Within r²SCAN, rhombohedral BiAlO₃ (+2.4% [112̄0] uniaxial strain, lateral dimensions fixed) (remark: doubtful) is found to have a directionally averaged hole effective mass (harmonic mean) of 2.200 m0. Within r²SCAN, tetragonal La₂MnIr₃As₄ (space group P4̄m2) (remark: doubtful) is found to have a DOS near EF (about ±0.2 eV) of 0.427 states/eV per atom. cubic LaB₆ (lanthanum hexaboride) (space group Pm3̄m) was studied in PBEsol, where its Poisson's ratio from the Hill-averaged bulk and shear moduli equals 0.203, its longitudinal sound velocity vl (polycrystalline) equals 8.655 km/s, its S-wave velocity of the polycrystalline material equals 5.285 km/s and its Debye temperature from elastic wave velocities equals 804.7 K. Measurements on it find a Poisson's ratio of 0.2 and a Debye temperature of 438 K (calorimetric). Within PBEsol, trigonal Fe₅Pd (space group P3̄m1) is found to have an E_f of 0.2 eV/atom. Within MACE-MPA-0+D3(BJ) (machine-learned potential), černýite (CCdTS) (uniaxial strain ε = -1% along [100]) is found to have a strain energy Es of 0.200 meV atom⁻¹ and an axial stress under uniaxial loading (tensile positive) of -0.302 GPa. Within PBEsol, tetragonal Zr₂Fe₂In (space group P4/mbm) is found to have a magnetic moment per atom of 0.5 μ_B/atom. Within PBEsol+U+SOC, anti-ThCr2Si2-type Gd₂BiO₂ is found to have a magnetic moment per atom of 2.8 μ_B/atom. Within PBEsol, tetragonal Co₁₅AgSn₄ (space group P4/mmm) is found to have a cell volume per atom of 12 Å^3/atom. monoclinic Co₃Ni₃Ge₂Si₄ (space group Pm) was studied in r²SCAN, where its E_f equals -0.3 eV/atom. orthorhombic TiNAt (space group Pmmn) was studied in r²SCAN+D3(BJ), where its cell volume per atom equals 22 Å^3/atom. Within LDA, FeRh4AuGa2 (space group P4/mmm) (-1.5% biaxial strain in the (001) plane) is found to have a calculated band gap of 0.0 eV. Within HSE06+D3(BJ), C10H12N2 (space group P21/c) (at 0.5 GPa) is found to have an electron effective mass of 1.29 m0. cubic Hf₃Al (space group Pm3̄n) was studied in AM05, where its cell volume per atom equals 20 Å^3/atom. Within EAM (force field), Mo (space group P6/mmm) (remark: doubtful: it relaxed to a cell whose proportions differ from the given one's by over 8%) is found to have a cell volume per atom of 17 Å^3/atom. In the lab, Mo (Im-3m) shows a volume of 15.59 Å³/atom (diffraction). Within PBEsol, tetragonal ordered Ba₀.₈Ca₀.₂O (space group I4/m) (remark: without LO-TO splitting) is found to have a highest Γ-point phonon frequency of 326 cm^-1. Within r²SCAN, monoclinic Cs₂BaCd₂Se₄ (space group C2/m) is found to have a Debye temperature from elastic wave velocities of 156.2 K. Within GLLB-SC, PbAs2O6 (space group P-31m) (at 7.5 GPa) is found to have a directionally averaged hole effective mass (harmonic mean) of 0.669 m0. Within WC, InAl2 (space group P-3m1) (-2% biaxial strain in the (0001) plane) is found to have a DOS near EF (about ±0.2 eV) of 0.412 states/eV per atom, an average vF of 12.80 10⁵ m/s and a mean biaxial stress (tension positive) of -2.881 GPa. Within PBEsol, trigonal Ag₂CuBi₃ (space group P3m1) is found to have a cell volume per atom of 23 Å^3/atom. Within r²SCAN50, monoclinic ordered InP₀.₃₇₅Sb₀.₆₂₅ (space group Cm) (Cm ordered phase, 29% dissimilar pairs) (remark: doubtful: it includes the strain energy of another functional's geometry) is found to have a relative energy taking the Cm atomic ordering with 54% unlike-species pairs as zero of 8.821 meV atom⁻¹. Within PET-OMAD-S+D3(BJ) (machine-learned potential), KSrP (space group P4/nmm) (remark: without LO-TO splitting) is found to have a highest Γ-point phonon frequency of 231 cm^-1. K2O (space group Pnma) was studied in HSE06, where its calculated band gap equals 3.7 eV. trigonal MgAgCl₃ (space group P3̄1m) was studied in HSE06 (remark: doubtful: it relaxed to a cell whose proportions differ from the given one's by over 8%), where its calculated Eg^dir equals 4.711 eV and its relative energy E_rel (reference: R3̄ structure) equals 10.38 meV atom⁻¹. Within r²SCAN, tetragonal Ti₂Co₄CuRh (space group P4/mmm) (pressure: 5 GPa) (remark: doubtful) is found to have a calculated band gap of 0.0 eV.